Simulation summary

* β-CuRbC2: PBEsol+D3 volume 24.0 Å³ per atom [expt.: volume = 24.47 Å³/atom (diffraction)]
* SiS2, ultrathin sheet: PBEsol+D3(BJ) calculated band gap 1.28 eV
* cubic ZnCo2Fe (Fm-3m, no. 225): PBEsol density of states within about 0.4 eV of the Fermi level 0.765 states/eV per atom, spin polarisation near the Fermi level -28.82 %, largest spin moment on one atom 2.579 μB, magnetocrystalline anisotropy (positive for an easy axis) 0.000 meV/atom, magnetocrystalline anisotropy per volume (positive for an easy axis) 0.000 MJ/m³, orbital moment of the most magnetic element 0.049 μB
* monoclinic In2Al2CuNiCo2 (Pm, no. 6), superlattice with a 2 + 2 repeat: HSE06 (remark: doubtful) formation energy -0.23 eV per atom
* orthorhombic Ga2PdLa (Cmcm, no. 63): r2SCAN-L density of states within about 0.4 eV of the Fermi level 0.646 states/eV per atom
* rhombohedral Bi2Ru3Ti2 (R3m, no. 160): LDA (remark: doubtful: it includes the strain energy of another functional's geometry) formation energy -0.22 eV per atom
* tetragonal GaNiPt2 (I4/mmm, no. 139): HSE06 (remark: doubtful: it includes the strain energy of another functional's geometry) formation energy -0.64 eV per atom
* cubic V2KCsN4 (F-43m, no. 216): SCAN (remark: doubtful) hole mass (harmonic mean over directions) 0.290 m_e
* trigonal GaInFe4 (P-3m1, no. 164), superlattice with a 1 + 1 repeat: PBEsol elastic constant C13 94.99 GPa, elastic constant C33 263.1 GPa, elastic constant C44 58.86 GPa, largest spin moment on one atom 2.269 μB, magnetocrystalline anisotropy (positive for an easy axis) -0.056 meV/atom, magnetocrystalline anisotropy per volume (positive for an easy axis) -0.691 MJ/m³
* Na2GeO3 (Cmc21): r2SCAN+rVV10 mean electron effective mass 0.43 electron masses
* tetragonal AlSb (P42/mnm, no. 136): r²SCAN calculated band gap 1.08 eV [expt.: AlSb (F-43m): band gap = 1.6 eV (300 K)]
* NbGeO4 (Cmmm), 1 + 1 superlattice: MACE-MPA-0 (machine-learned potential) volume 11.1 Å³ per atom
* MnSeTe, ultrathin sheet, two monolayers in the same orientation, selenium above manganese: PBEsol calculated band gap 0.00 eV
* tetragonal WMoB2O8 (P-4, no. 81), superlattice with a 2 + 2 repeat: r²SCAN net magnetic moment 0.09 μB per atom
* hexagonal NiCu (P-6m2, no. 187), superlattice with a 3 + 3 repeat: r²SCAN density of states within about 0.4 eV of the Fermi level 0.857 states/eV per atom, spin polarisation near the Fermi level -63.81 %, largest spin moment on one atom 0.783 μB
* GdRh3C (Pm-3m): r²SCAN density of states within about 0.4 eV of the Fermi level 0.256 states/eV per atom, spin polarisation near the Fermi level 1.42 %, largest spin moment on one atom 6.799 μB